{"compound": "Ge3O4", "space_group": "P2_1/c", "system": "under uniaxial strain of -0.75% in the [001] direction", "method": "rVV10", "volume per atom [Å^3/atom]": 14}
{"compound": "TiVInC", "space_group": "P-6m2", "method": "BLYP", "volume per atom [Å^3/atom]": 15}
{"compound": "Li2TeF6", "space_group": "P-31m", "method": "DFT-LDA", "volume per atom [Å^3/atom]": 11}
{"compound": "Sn3Ge2S10", "space_group": "P-3m1", "method": "r2SCAN+rVV10", "volume per atom [Å^3/atom]": 22}
{"compound": "V3In", "space_group": "Pm-3n", "method": "vdW-DF3-opt1", "volume per atom [Å^3/atom]": 15}
{"compound": "CsRb2TeF", "space_group": "P4/mmm", "method": "PBEsol+D3", "volume per atom [Å^3/atom]": 34}
{"compound": "beta-lutetium orthoborate", "method": "HSE", "volume per atom [Å^3/atom]": 11, "measured": "volume 11.31 Å³/atom (diffraction)"}
{"compound": "Ba2BiSbO6", "space_group": "R-3", "system": "(0001) biaxial strain, ε = -2%", "method": "GGA-PBEsol", "volume per atom [Å^3/atom]": 15, "measured": "unstrained Ba2BiSbO6 (R-3): volume 15.66 Å³/atom (diffraction)"}
{"compound": "ZrNb", "space_group": "P4/nmm", "method": "GGA-PBEsol", "volume per atom [Å^3/atom]": 20}
{"compound": "carborundum", "space_group": "P3m1", "system": "under uniaxial strain of -3% in the [11-20] direction", "method": "PET-OMAD-S (machine-learned potential)", "volume per atom [Å^3/atom]": 10, "measured": "unstrained SiC (R3m): volume 10.36 Å³/atom (diffraction)"}
{"compound": "Zr4AgGa", "space_group": "I422", "method": "r2SCAN+SOC", "volume per atom [Å^3/atom]": 21}
{"compound": "ZrTiO4Br4", "space_group": "C2", "method": "rVV10", "volume per atom [Å^3/atom]": 22}
{"compound": "BaMoSe4", "space_group": "I4_1/a", "method": "PET-OMat-S (machine-learned potential)", "volume per atom [Å^3/atom]": 33}
{"compound": "Ti3InN", "space_group": "Pm-3m", "method": "GGA-PBEsol", "volume per atom [Å^3/atom]": 14}
{"compound": "NbWSiP", "space_group": "Imm2", "method": "r2SCAN+D3(BJ)-ATM", "volume per atom [Å^3/atom]": 15}
{"compound": "CuIrSiS4", "space_group": "Imma", "method": "r²SCAN", "volume per atom [Å^3/atom]": 17}
{"compound": "strontium monotelluride", "space_group": "P6_3/mmc", "system": "at p = 1.5 GPa", "method": "PET-MAD-S 1.6 (machine-learned potential)", "volume per atom [Å^3/atom]": 36}
{"compound": "La3CuSiSe7", "space_group": "P6_3", "method": "r2SCAN+D3(BJ)", "volume per atom [Å^3/atom]": 25}
{"compound": "IrRh2Pt", "space_group": "I-4m2", "method": "r2SCAN+SOC", "volume per atom [Å^3/atom]": 14}
{"compound": "YNiInSi2", "space_group": "I-4m2", "method": "GGA-PBEsol", "volume per atom [Å^3/atom]": 17}
{"compound": "Sr2Ag2MgO2Se2", "space_group": "I4/mmm", "method": "MACE-MPA-0+D3(BJ) (machine-learned potential)", "volume per atom [Å^3/atom]": 18}
{"compound": "CrIr3", "space_group": "R-3m", "method": "r²SCAN", "volume per atom [Å^3/atom]": 14}
{"compound": "beryllium selenide", "space_group": "P4/nmm", "system": "under uniaxial strain of -1% in the [100] direction", "method": "HSE06+D3", "volume per atom [Å^3/atom]": 19}
{"compound": "AuGaTe2", "space_group": "I-42d", "method": "HSE", "volume per atom [Å^3/atom]": 30}